We ran GFN1-xTB (tight binding) on In2PAs [R3m] and found that its G_H is 19.20 GPa, its E_Hill is 52.07 GPa, its C11 is 89.76 GPa, its C12 is 48.27 GPa, its C13 is 42.36 GPa and its C33 is 95.90 GPa.

We ran MACE-MPA-0+D3(BJ) (machine-learned potential) on ZnScAlO4 [R3m] and found that its G_H is 26.72 GPa, its E_Hill is 75.84 GPa, its C11 is 202.3 GPa, its C12 is 175.7 GPa, its C13 is 95.27 GPa and its C33 is 270.8 GPa.

In the lab, Al (Fm-3m) shows a shear modulus of 26 GPa (bulk), a Young's modulus of 69 GPa (wire), a Poisson's ratio of 0.33 (cast), a longitudinal speed of sound of 6.35 km/s (commercial purity 1100-O), a transverse speed of sound of 3080 m/s, or 3.08 km/s (mean value) and a Debye temperature of 385 K (calorimetric, Debye fit near T = 0.3 theta). We ran PET-OMAD-S (machine-learned potential) on Al (aluminum) [Fm-3m] and found that its G_H is 37.09 GPa, its E_Hill is 96.61 GPa, its Poisson's ratio (Hill) is 0.302, its longitudinal wave velocity of the polycrystalline aggregate is 6.876 km/s, its polycrystalline shear wave velocity is 3.660 km/s and its elastic-constant Debye temperature T_D is 481.4 K.

When AlBN2 [P3m1] is calculated with MACE-MPA-0 (machine-learned potential), the G_H is 127.1 GPa, the E_Hill is 321.1 GPa, the C11 is 402.2 GPa, the C12 is 152.9 GPa, the C13 is 85.86 GPa and the C33 is 589.3 GPa.

We ran PBE on GeS (germanium monosulfide) [R3m] and found that its G_H is 27.87 GPa, its E_Hill is 67.29 GPa, its C11 is 105.5 GPa, its C12 is 28.10 GPa and its C13 is 23.35 GPa.

We ran PET-OMAD-S (machine-learned potential) on Y3Sc2InN6 [P3m1] and found that its G_H is 112.7 GPa, its E_Hill is 278.6 GPa, its C11 is 337.5 GPa, its C12 is 101.1 GPa, its C13 is 91.27 GPa and its C33 is 336.7 GPa.

We ran PET-OMat-S (machine-learned potential) on Fe4CoPd5 [P4/mmm] and found that its G_H is 75.05 GPa, its E_Hill is 191.3 GPa, its C11 is 273.2 GPa, its C12 is 35.38 GPa, its C13 is 108.3 GPa and its C33 is 222.1 GPa.

We ran PET-MAD-S 1.6 (machine-learned potential) on SnSi5 [P3m1] (lattice fixed to that of GeSi5) and found that its G_H is 44.72 GPa, its E_Hill is 118.0 GPa, its C11 is 172.2 GPa, its C12 is 78.66 GPa, its C13 is 69.32 GPa and its C33 is 202.3 GPa.

When PdNiSi4 [R-3m] is calculated with PET-OMat-S (machine-learned potential) (remark: doubtful: it relaxed to a cell whose proportions differ from the given one's by over 8%), the G_H is 32.10 GPa, the E_Hill is 89.08 GPa, the C11 is 184.7 GPa, the C12 is 113.5 GPa, the C13 is 104.0 GPa and the C33 is 178.2 GPa.

We ran PET-OMat-S (machine-learned potential) on CuHfTiP3 [Pmm2] and found that its G_H is 27.05 GPa, its E_Hill is 75.49 GPa, its Poisson's ratio (Hill) is 0.395, its longitudinal wave velocity of the polycrystalline aggregate is 4.794 km/s, its polycrystalline shear wave velocity is 1.995 km/s and its elastic-constant Debye temperature T_D is 269.0 K.

Experiment gives AgGaSe2 (I-42d) a C11 of 80.1 GPa (inelastic neutron scattering), a C12 of 51.6 GPa (inelastic neutron scattering) and a C13 of 52.6 GPa (inelastic neutron scattering). We ran PBE on chalcopyrite silver gallium selenide and found that its G_H is 13.70 GPa, its E_Hill is 37.72 GPa, its C11 is 67.21 GPa, its C12 is 48.10 GPa and its C13 is 43.46 GPa.

Experimentally, AlN (P63mc) has a shear modulus of 137 GPa (ceramic, 298 K, hot-pressed), a Young's modulus of 320 GPa (ceramic), a C11 of 410 GPa (wurtzite, 300 K), a C12 of 149 GPa, a C13 of 101 GPa (wurtzite) and a C33 of 388.5 GPa (single crystal, 300 K). We ran MACE-MPA-0 (machine-learned potential) on wurtzite aluminum nitride and found that its G_H is 107.5 GPa, its E_Hill is 267.8 GPa, its C11 is 360.7 GPa, its C12 is 133.0 GPa, its C13 is 90.21 GPa and its C33 is 262.5 GPa.